{"compound": "LiZrCoSi", "space_group": "F-43m", "system": "on the lattice of LiZrIrSi", "method": "LDA (VWN)", "net moment [μB per atom]": 0.00}
{"compound": "Pt6CrHf", "space_group": "No. 123", "method": "PBEsol+SOC", "net moment [μB per atom]": 0.35}
{"compound": "Al6Cr6Mn", "space_group": "No. 71", "method": "DFT (LDA)", "remark": "doubtful", "spin polarisation near the Fermi level [%]": 6.83}
{"compound": "Rb2AsGeH", "space_group": "No. 11", "method": "PET-MAD-S 1.6 (machine-learned potential)", "shear modulus (Hill average) [GPa]": 14.64, "Young's modulus (Hill average) [GPa]": 36.09, "Poisson's ratio (Hill average)": 0.233, "longitudinal speed of sound in a polycrystal [km/s]": 3.353, "transverse speed of sound in a polycrystal [km/s]": 1.979, "elastic Debye temperature [K]": 214.0}
{"compound": "AlInCaSe4", "space_group": "No. 82", "system": "-2% biaxial strain in the (100) plane", "method": "B3PW91", "computed band gap [eV]": 3.64}
{"compound": "HfSn3S3Se5", "space_group": "No. 156", "system": "-1% biaxial strain in the (0001) plane", "method": "r²SCAN+rVV10", "strain normal to the (0001) plane [%]": 0.722}
{"compound": "Ti8AgPdZn2", "space_group": "I4/mmm", "method": "DFT-HSE06", "remark": "doubtful: it includes the strain energy of another functional's geometry", "energy of formation [eV per atom]": -0.23}
{"compound": "FeMnRb2C6N6", "space_group": "No. 225", "method": "DFT (LDA)", "net moment [μB per atom]": 0.31}
{"compound": "Ga2Co2Ca", "space_group": "No. 139", "method": "DFT-r2SCAN", "energy of formation [eV per atom]": -0.19}
{"compound": "Ir8Hf", "space_group": "No. 139", "method": "DFT (LDA)", "remark": "doubtful: it includes the strain energy of another functional's geometry", "energy of formation [eV per atom]": -0.26}
{"compound": "PbW3", "space_group": "No. 223", "method": "mBEEF", "volume [Å³ per atom]": 16.8}
{"compound": "PtMn3", "space_group": "No. 115", "method": "DFT-PBEsol", "lattice constant a [Å]": 3.662, "lattice constant c [Å]": 3.752, "density [g/cm³]": 11.88, "mean distance to the nearest neighbour [Å]": 2.571, "shortest distance from Pt to its first shell of neighbours [Å]": 2.571, "longest distance from Pt to its first shell of neighbours [Å]": 2.673}
{"compound": "InScCl6", "space_group": "C2", "method": "HSE06+D3", "bulk modulus [GPa]": 13}
{"compound": "HgCd4Se2Te3", "space_group": "No. 160", "method": "DFT-HSE06", "lattice constant a [Å]": 4.526, "lattice constant c [Å]": 55.41, "density [g/cm³]": 6.037, "mean distance to the nearest neighbour [Å]": 2.736, "shortest distance from Cd to its first shell of neighbours [Å]": 2.664, "longest distance from Cd to its first shell of neighbours [Å]": 2.846}
{"compound": "Ga3InP2Sb2", "space_group": "No. 35", "system": "-3% uniaxial strain along [100]", "method": "r²SCAN+rVV10", "remark": "doubtful: the gap is so narrow that the bands may be crossed or inverted", "computed smallest direct gap [eV]": 0.026}
{"compound": "MnCuCoAl", "space_group": "F-43m", "method": "DFT (LDA)", "energy of formation [eV per atom]": -0.12}
{"compound": "FeCa3N3", "space_group": "No. 63", "method": "PET-OMat-S (machine-learned potential)", "shear modulus (Hill average) [GPa]": 46.56, "Young's modulus (Hill average) [GPa]": 117.6, "Poisson's ratio (Hill average)": 0.263, "longitudinal speed of sound in a polycrystal [km/s]": 6.561, "transverse speed of sound in a polycrystal [km/s]": 3.722, "elastic Debye temperature [K]": 495.3}
{"compound": "Pb4H6Cl10Si4", "space_group": "No. 2", "system": "-3.6% uniaxial strain along [100]", "method": "r²SCAN+D3(BJ)", "longest distance from Pb to its first shell of neighbours [Å]": 1.774, "mean transverse strain [%]": 0.512}
{"compound": "Ba2ScBiHf2O9", "space_group": "Cmmm", "method": "DFT-HSE06", "density [g/cm³]": 8.137, "mean distance to the nearest neighbour [Å]": 2.195, "lattice constant a [Å]": 5.860, "lattice constant b [Å]": 17.41, "lattice constant c [Å]": 4.118, "mean distance from the Hf site to its 6 nearest neighbours [Å]": 2.059}
{"compound": "CBr4", "space_group": "Fdd2", "method": "GLLB-SC", "hole mass (harmonic mean over directions) [m_e]": 2.886}
{"compound": "Fe5ZrB2", "space_group": "No. 71", "system": "no spin", "method": "DFT-HSE06", "computed band gap [eV]": 0.00}
{"compound": "CuAgIr4", "space_group": "No. 38", "system": "+2.4% uniaxial strain along [010]", "method": "DFT-HSE06", "volume [Å³ per atom]": 14.4}
{"compound": "InGaAl2BP5", "space_group": "Cm", "method": "DFT-r2SCAN", "energy of formation [eV per atom]": -0.43}
{"compound": "PbFCl-type LaSF", "measured": "volume = 19.09 Å³/atom (diffraction)", "method": "DFT (LDA)", "volume [Å³ per atom]": 18.2}
{"compound": "VMo3S8", "space_group": "No. 25", "method": "HSE12s", "computed band gap [eV]": 0.00}
{"compound": "Pd3RuGe2Si2", "space_group": "No. 99", "system": "+1.5% biaxial strain in the (001) plane, other dimensions held", "method": "PBEsol+DMFT", "computed band gap [eV]": 0.00}
{"compound": "SnGa5Ba5", "space_group": "No. 187", "system": "-2.4% biaxial strain in the (0001) plane", "measured": "unstrained SnGa5Ba5 (P-6m2): a = 5.995, c = 10.86 Å (diffraction)", "method": "DFT-r2SCAN", "lattice constant a [Å]": 5.922, "lattice constant c [Å]": 11.02, "density [g/cm³]": 5.724, "mean distance to the nearest neighbour [Å]": 3.106, "shortest distance from Ba to its first shell of neighbours [Å]": 3.419, "longest distance from Ba to its first shell of neighbours [Å]": 4.491}
{"compound": "Zr5Bi", "space_group": "Cmmm", "method": "DFT-r2SCAN", "energy of formation [eV per atom]": -0.17}
{"compound": "C3H6N8", "space_group": "No. 2", "system": "+2% biaxial strain in the (001) plane", "method": "HSE06+D3(BJ)", "computed band gap [eV]": 5.35}
{"compound": "C16H12N8Se2", "space_group": "P-1", "method": "r²SCAN+D3(BJ)-ATM", "energy of formation [eV per atom]": 0.09}
{"compound": "MgPbSSe", "space_group": "No. 160", "system": "at 6 GPa", "method": "TASK", "computed smallest direct gap [eV]": 2.034}
{"compound": "FeRuLaSi2", "space_group": "No. 119", "method": "PET-OMat-S (machine-learned potential)", "elastic constant C44 [GPa]": 73.30, "Poisson's ratio (Hill average)": 0.245, "longitudinal speed of sound in a polycrystal [km/s]": 5.497, "transverse speed of sound in a polycrystal [km/s]": 3.195, "elastic Debye temperature [K]": 409.2}